{"compound": "PbS", "space_group": "I4/mmm", "method": "DFT-LDA", "volume per atom [A^3/atom]": 25, "lab value": "PbS (Fm-3m): volume = 26.06 Å³/atom (250 K, diffraction)"}
{"compound": "AlNb₂MoC₃", "space_group": "R3m", "method": "GGA-PBEsol", "volume per atom [A^3/atom]": 11}